Calculated properties

crystal	space group	system	functional	calculated band gap [eV]	experiment
Ge4Se3S	-	freestanding sheet	HSEsol	1.40	-
tetragonal YInN2	P4/nmm, #129	(100) facet, thickness t = 8.6 Å	rSCAN	0.15	-
monoclinic SnGeSi6O16	C2/m, #12	-	r²SCAN	3.89	-
tetragonal zirconium titanate (ZrTiO4)	I-4m2, #119	-	GGA-PBEsol	2.23	ZrTiO4 (alloy, Pbcn): band gap = 3.65 eV (diffuse reflectance at room temperature)
MgSiSb2	Pna21	(010) surface, 13.5 Å film	r²SCAN	0.97	-
trigonal Ga2TeSe	P3m1, #156	freestanding sheet, 1L nanosheet	HSE06@PBE	1.92	GaTe0.5Se0.5 (alloy, monoclinic, C2/m): band gap = 1.8 eV (nanostructure, photoluminescence)
ScVNi3N5	Amm2	-	GGA-PBEsol	0.00	-
orthorhombic InGa2As3	Imm2, #44	(100) facet, thickness t = 10.2 Å	HSEsol	1.42	-